Relaxed structures from a DFT study of Ba on Zn's site in ZnO (P63mc); neutral

They can include metastable forms, forms that only their symmetry keeps from distorting, and reference structures, such as a clean host or a free molecule. Many lattices were held, and may come from another functional.

A supercell with the defect (1 Ba, 36 O and 35 Zn atoms), relaxed in r2SCAN:
72
Lattice="9.7223 0 0 4.8612 8.4198 0 0 0 10.4402" pbc="T T T"
Zn 4.865 4.68 0.002
Ba 9.728 1.871 0.131
O 3.209 1.859 1.982
O 6.507 1.86 1.982
O 4.858 4.676 1.977
O 8.122 4.657 1.982
O 11.317 4.656 1.982
O 6.473 7.512 1.982
O 9.72 7.483 1.963
O 12.966 7.512 1.982
Zn 4.858 0.932 2.583
O 9.719 1.869 2.61
Zn 3.235 3.739 2.598
Zn 6.48 3.739 2.598
Zn 4.858 6.549 2.598
Zn 8.1 6.548 2.584
Zn 11.338 6.547 2.584
Zn 1.682 0.895 2.795
Zn 8.032 0.895 2.795
Zn 9.718 3.816 2.794
O 4.864 0.932 4.554
O 3.256 3.752 4.569
O 6.472 3.752 4.57
O 4.865 6.536 4.569
O 8.11 6.553 4.554
O 11.341 6.553 4.554
O 1.675 0.907 4.751
O 8.053 0.907 4.751
O 9.726 3.804 4.751
Zn 3.294 1.901 5.236
Zn 6.436 1.901 5.236
Zn 9.726 1.873 5.193
Zn 4.865 4.68 5.239
Zn 8.058 4.71 5.236
Zn 11.395 4.71 5.236
Zn 6.487 7.429 5.236
Zn 12.966 7.429 5.236
Zn 9.727 7.487 5.203
O 3.281 1.9 7.189
O 6.436 1.9 7.189
O 9.72 1.868 7.239
O 4.859 4.675 7.216
O 8.051 4.696 7.189
O 11.389 4.696 7.19
O 6.473 7.428 7.19
O 12.967 7.428 7.189
O 9.72 7.482 7.18
Zn 1.663 0.905 7.711
Zn 8.053 0.905 7.711
Zn 9.719 3.791 7.711
Zn 4.858 0.922 7.843
Zn 8.108 6.55 7.843
Zn 11.33 6.55 7.842
Zn 3.242 3.742 7.853
Zn 6.474 3.741 7.853
Zn 4.858 6.54 7.853
O 1.929 0.76 9.636
O 7.801 0.761 9.637
O 9.725 4.093 9.637
O 4.865 0.922 9.806
O 3.237 3.74 9.842
O 6.491 3.74 9.842
O 4.864 6.558 9.842
O 8.119 6.557 9.806
O 11.332 6.557 9.806
Zn 3.3 1.859 10.435
Zn 6.431 1.859 10.435
Zn 8.091 4.734 10.435
Zn 11.361 4.734 10.434
Zn 6.526 7.445 10.434
Zn 12.927 7.445 10.434
Zn 9.726 7.487 10.418

A supercell with the defect (1 Ba, 96 O and 95 Zn atoms), relaxed in r2SCAN:
192
Lattice="12.9631 0 0 6.4815 11.2264 0 0 0 15.6603" pbc="T T T"
Zn 6.482 1.895 0.021
Zn 4.858 4.676 -0.001
Zn 8.107 4.676 -0.001
Zn 6.482 7.489 0
Zn 9.702 7.473 0.021
Zn 16.225 7.473 0.021
Ba 12.964 1.872 0.068
O 3.222 1.862 1.977
O 6.481 1.877 1.999
O 9.739 1.863 1.977
O 4.852 4.671 1.983
O 8.11 4.672 1.983
O 11.357 4.665 1.977
O 14.567 4.665 1.977
O 6.481 7.493 1.983
O 9.716 7.48 1.999
O 12.963 7.477 1.975
O 16.209 7.48 1.999
O 8.099 10.308 1.977
O 11.337 10.293 1.975
O 14.588 10.293 1.975
O 17.826 10.308 1.977
O 12.962 1.87 2.546
Zn 4.86 0.934 2.612
Zn 8.101 0.934 2.612
Zn 3.23 3.735 2.615
Zn 6.48 3.749 2.612
Zn 9.731 3.735 2.615
Zn 4.867 6.543 2.612
Zn 8.094 6.543 2.612
Zn 11.343 6.548 2.612
Zn 14.582 6.548 2.612
Zn 6.48 9.365 2.615
Zn 9.722 9.355 2.612
Zn 12.962 9.354 2.591
Zn 16.202 9.355 2.612
Zn 1.684 0.896 2.762
Zn 11.277 0.896 2.762
Zn 12.962 3.815 2.762
O 4.865 0.938 4.59
O 8.099 0.938 4.59
O 3.241 3.743 4.597
O 6.482 3.745 4.589
O 9.723 3.743 4.598
O 4.864 6.548 4.589
O 8.1 6.548 4.589
O 11.34 6.551 4.59
O 14.588 6.551 4.589
O 6.482 9.356 4.598
O 9.723 9.351 4.59
O 12.964 9.356 4.574
O 16.205 9.351 4.59
O 1.673 0.906 4.721
O 11.291 0.905 4.721
O 12.964 3.802 4.721
Zn 6.482 1.875 5.217
Zn 12.964 1.871 5.169
Zn 4.866 4.681 5.219
Zn 8.099 4.681 5.219
Zn 6.482 7.48 5.219
Zn 9.72 7.483 5.216
Zn 12.964 7.487 5.209
Zn 16.208 7.483 5.216
Zn 11.346 10.29 5.21
Zn 14.582 10.29 5.21
Zn 3.275 1.887 5.272
Zn 9.69 1.886 5.272
Zn 11.314 4.699 5.273
Zn 14.614 4.7 5.273
Zn 8.107 10.255 5.272
Zn 17.821 10.255 5.273
O 3.251 1.875 7.243
O 6.481 1.875 7.194
O 9.711 1.875 7.244
O 12.963 1.87 7.19
O 4.868 4.682 7.195
O 8.094 4.681 7.195
O 11.334 4.684 7.244
O 14.592 4.684 7.244
O 6.481 7.475 7.195
O 9.718 7.481 7.194
O 12.962 7.488 7.187
O 16.207 7.482 7.194
O 8.103 10.279 7.244
O 11.346 10.288 7.188
O 14.579 10.288 7.188
O 17.822 10.279 7.244
Zn 1.609 0.942 7.827
Zn 4.873 0.925 7.831
Zn 8.089 0.925 7.832
Zn 11.353 0.941 7.828
Zn 6.481 3.742 7.834
Zn 12.963 3.728 7.828
Zn 3.257 3.751 7.84
Zn 9.705 3.751 7.84
Zn 4.861 6.548 7.834
Zn 8.101 6.548 7.834
Zn 11.344 6.564 7.831
Zn 14.58 6.564 7.831
Zn 6.481 9.335 7.839
Zn 9.736 9.348 7.831
Zn 16.188 9.348 7.831
Zn 12.962 9.355 7.827
O 1.615 0.94 9.823
O 4.874 0.927 9.804
O 8.091 0.927 9.804
O 11.351 0.94 9.823
O 6.483 3.746 9.812
O 12.964 3.734 9.823
O 3.259 3.753 9.808
O 9.707 3.753 9.808
O 4.865 6.548 9.812
O 8.1 6.548 9.812
O 11.346 6.564 9.804
O 14.582 6.564 9.804
O 6.483 9.336 9.808
O 9.737 9.35 9.804
O 12.964 9.356 9.802
O 16.191 9.35 9.804
Zn 3.256 1.877 10.401
Zn 6.483 1.875 10.439
Zn 9.71 1.877 10.401
Zn 11.333 4.688 10.401
Zn 14.596 4.688 10.4
Zn 9.721 7.483 10.439
Zn 12.964 7.49 10.442
Zn 16.208 7.483 10.439
Zn 8.106 10.277 10.4
Zn 11.348 10.289 10.442
Zn 14.58 10.289 10.442
Zn 17.823 10.277 10.4
Zn 12.965 1.872 10.477
Zn 4.869 4.682 10.456
Zn 8.097 4.682 10.456
Zn 6.483 7.477 10.456
O 3.278 1.893 12.373
O 6.481 1.879 12.412
O 9.685 1.893 12.373
O 4.866 4.68 12.435
O 8.097 4.68 12.435
O 11.304 4.699 12.373
O 14.621 4.699 12.373
O 6.481 7.478 12.435
O 9.715 7.48 12.412
O 12.963 7.485 12.418
O 16.21 7.48 12.412
O 8.101 10.247 12.373
O 17.824 10.247 12.372
O 11.343 10.29 12.417
O 14.582 10.29 12.418
O 12.963 1.871 12.495
Zn 1.688 0.896 12.952
Zn 4.868 0.935 13.042
Zn 8.094 0.935 13.042
Zn 11.274 0.896 12.952
Zn 3.239 3.741 13.044
Zn 9.723 3.741 13.044
Zn 12.963 3.82 12.952
Zn 11.339 6.555 13.042
Zn 14.586 6.554 13.042
Zn 9.725 9.349 13.042
Zn 16.2 9.349 13.042
Zn 6.481 9.356 13.044
Zn 6.481 3.738 13.054
Zn 4.857 6.55 13.054
Zn 8.105 6.55 13.054
Zn 12.963 9.355 13.051
O 1.971 0.734 14.871
O 10.994 0.734 14.872
O 12.964 4.147 14.871
O 4.936 0.921 15.017
O 8.029 0.922 15.017
O 3.227 3.734 15.041
O 9.738 3.734 15.041
O 6.482 3.754 15.039
O 4.872 6.543 15.038
O 8.092 6.543 15.038
O 11.318 6.62 15.017
O 14.609 6.62 15.017
O 9.772 9.298 15.017
O 16.155 9.299 15.017
O 6.482 9.373 15.041
O 12.963 9.355 15.026
Zn 14.62 4.779 15.65
Zn 12.964 7.491 15.645
Zn 11.349 10.288 15.645
Zn 14.578 10.288 15.645
Zn 3.347 1.852 15.651
Zn 9.618 1.852 15.65
Zn 11.308 4.779 15.65
Zn 8.172 10.21 15.651
Zn 17.755 10.21 15.65

A supercell with the defect (1 Ba, 36 O and 35 Zn atoms), relaxed in HSE06 with r2SCAN's correction to the forces for the k-mesh:
72
Lattice="9.7644 0 0 4.8822 8.4562 0 0 0 10.4873" pbc="T T T"
Zn 4.886 4.699 0.002
Ba 9.767 1.878 0.102
O 3.23 1.869 1.995
O 6.532 1.868 1.995
O 4.881 4.696 1.987
O 8.155 4.681 1.995
O 11.371 4.681 1.995
O 6.504 7.541 1.995
O 9.763 7.515 1.976
O 13.022 7.541 1.995
Zn 4.88 0.935 2.603
O 9.763 1.879 2.561
Zn 3.251 3.755 2.612
Zn 6.509 3.755 2.612
Zn 4.88 6.577 2.611
Zn 8.137 6.577 2.603
Zn 11.387 6.577 2.603
Zn 1.683 0.905 2.791
Zn 8.078 0.905 2.792
Zn 9.763 3.823 2.791
O 4.884 0.936 4.583
O 3.269 3.766 4.594
O 6.5 3.766 4.594
O 4.884 6.565 4.593
O 8.143 6.58 4.583
O 11.389 6.581 4.583
O 1.673 0.915 4.756
O 8.096 0.916 4.756
O 9.767 3.81 4.756
Zn 9.768 1.881 5.231
Zn 9.766 7.518 5.232
Zn 3.3 1.905 5.257
Zn 6.47 1.904 5.257
Zn 4.885 4.699 5.26
Zn 8.098 4.724 5.257
Zn 11.437 4.725 5.257
Zn 6.513 7.469 5.257
Zn 13.021 7.469 5.256
O 3.292 1.907 7.221
O 6.468 1.907 7.22
O 4.881 4.696 7.249
O 8.09 4.715 7.22
O 11.435 4.715 7.221
O 6.502 7.465 7.22
O 9.763 7.515 7.218
O 13.023 7.465 7.22
O 9.763 1.876 7.284
Zn 1.675 0.908 7.759
Zn 8.084 0.908 7.759
Zn 9.762 3.812 7.759
Zn 4.88 0.929 7.876
Zn 3.257 3.758 7.886
Zn 6.503 3.758 7.886
Zn 4.88 6.57 7.885
Zn 8.142 6.578 7.876
Zn 11.383 6.579 7.876
O 1.928 0.768 9.695
O 7.84 0.768 9.694
O 9.766 4.101 9.696
O 4.884 0.926 9.851
O 3.25 3.755 9.885
O 6.519 3.755 9.885
O 4.884 6.586 9.885
O 8.152 6.584 9.85
O 11.381 6.585 9.85
Zn 3.315 1.866 10.484
Zn 6.455 1.865 10.484
Zn 8.125 4.756 10.484
Zn 11.41 4.756 10.484
Zn 6.555 7.475 10.484
Zn 9.767 7.518 10.467
Zn 12.98 7.476 10.484

A supercell with the defect (1 Ba, 36 O and 35 Zn atoms), relaxed in PBEsol with r2SCAN's correction to the forces for the k-mesh:
72
Lattice="9.708 0 0 4.854 8.4074 0 0 0 10.449" pbc="T T T"
Zn 3.294 1.857 -0.001
Zn 6.422 1.857 -0.001
Zn 4.859 4.673 0.005
Zn 8.078 4.726 0
Zn 11.346 4.726 -0.001
Zn 6.515 7.433 -0.001
Zn 12.908 7.434 -0.001
Ba 9.712 1.868 0.125
O 3.209 1.858 1.983
O 6.495 1.857 1.983
O 4.852 4.669 1.978
O 8.107 4.651 1.984
O 11.304 4.652 1.983
O 6.464 7.498 1.983
O 9.705 7.471 1.964
O 12.947 7.498 1.983
Zn 4.851 0.929 2.591
O 9.706 1.868 2.586
Zn 3.232 3.733 2.604
Zn 6.469 3.733 2.604
Zn 4.85 6.537 2.604
Zn 8.088 6.538 2.592
Zn 11.321 6.538 2.592
Zn 1.679 0.896 2.787
Zn 8.024 0.896 2.787
Zn 9.705 3.809 2.786
O 4.858 0.93 4.56
O 3.252 3.747 4.573
O 6.463 3.746 4.573
O 4.858 6.526 4.573
O 8.099 6.544 4.56
O 11.324 6.545 4.56
O 1.67 0.909 4.743
O 8.046 0.909 4.743
O 9.712 3.795 4.743
Zn 3.288 1.898 5.239
Zn 6.43 1.897 5.239
Zn 9.713 1.872 5.202
Zn 4.859 4.673 5.247
Zn 8.049 4.701 5.239
Zn 11.377 4.702 5.24
Zn 6.477 7.423 5.24
Zn 12.948 7.423 5.239
Zn 9.712 7.476 5.213
O 3.273 1.896 7.193
O 6.429 1.895 7.193
O 9.705 1.865 7.243
O 4.851 4.668 7.222
O 8.041 4.686 7.194
O 11.369 4.687 7.194
O 6.463 7.42 7.194
O 12.947 7.42 7.193
O 9.705 7.47 7.187
Zn 1.659 0.905 7.727
Zn 8.041 0.904 7.726
Zn 9.704 3.783 7.729
Zn 4.85 0.921 7.849
Zn 8.094 6.539 7.849
Zn 11.314 6.54 7.849
Zn 3.236 3.735 7.862
Zn 6.465 3.735 7.862
Zn 4.85 6.531 7.862
O 1.921 0.762 9.651
O 7.794 0.762 9.65
O 9.711 4.082 9.652
O 4.857 0.921 9.811
O 3.233 3.735 9.848
O 6.482 3.734 9.848
O 4.857 6.548 9.848
O 8.106 6.547 9.811
O 11.315 6.548 9.811
Zn 9.711 7.475 10.43
